Simulation summary

compound  space group  case  measured  theory  remark  volume [Å³ per atom]
B2 RuAl  -  +0.75% equibiaxial strain in (110)  unstrained RuAl (Pm-3m): volume = 13.39 Å³/atom (diffraction)  DFT-LDA  -  13
LuInSe2  No. 160  -1% equibiaxial strain in (0001)  -  r²SCAN  -  27
Ga3AlBi3As  No. 6  -  -  HISS  -  29
TaWSi2  No. 38  -  -  HSE  -  15
ScZr3N4  No. 221  -  -  r²SCAN  -  12
AlBN2  No. 160  pressurized to 1.5 GPa  -  r²SCAN  -  8
HfZrPtS6  No. 156  -  -  DFT-LDA  -  19
delafossite AgInO2  -  under uniaxial strain of -2.4% in the [1-100] direction  unstrained AgInO2 (R-3m): volume = 14.63 Å³/atom (diffraction)  DFT-LDA  -  14
RbH2SI  No. 51  -  -  GGA-PBEsol  -  31
TeSe2  No. 5  -  -  rVV10  doubtful: it relaxed to a cell whose proportions differ from the given one's by over 8%  29
Mo3WO12  No. 8  pressurized to 6 GPa  -  GGA-PBEsol  -  13
RuB  No. 194  -  -  revTPSS  -  10
MgGa2Se4  No. 111  -  -  PET-OMat-S (machine-learned potential)  -  26
MgZn3O4  No. 215  under uniaxial strain of -4.5% in the [001] direction  -  MACE-MPA-0 (machine-learned potential)  -  12
CsPbI3  No. 167  -  CsPbI3 (Pnma): volume = 44.51 Å³/atom (295 K, diffraction)  GGA-PBEsol  -  47
L12 Fe3Pt  Pm-3m  -  volume = 14.49 Å³/atom (diffraction)  r2SCAN+rVV10  -  13
NaGaO2  R-3m  +3% biaxial strain in the (0001) plane  unstrained NaGaO2 (Pna21): volume = 13.12 Å³/atom (diffraction)  HSE  -  11
Al2PAs  No. 115  pressurized to 8 GPa  -  DFT-LDA  -  20
CaC2-type SrC2  -  -1.5% equibiaxial strain in (001)  unstrained SrC2 (I4/mmm): volume = 19.09 Å³/atom (diffraction)  HSE  -  19
MgTe  F-43m  -  MgTe (P63mc): volume = 33.00 Å³/atom (diffraction)  PET-OMat-S (machine-learned potential)  -  35
Ti3TaN2  Imm2  -  -  PET-OMat-S (machine-learned potential)  -  13
Mg4ZnCdO6  No. 12  -  -  vdW-DF2  -  11
ZnNi2Ga  No. 123  -  -  r²SCAN  -  12
Mg3SSe2  No. 71  -  -  r²SCAN  -  19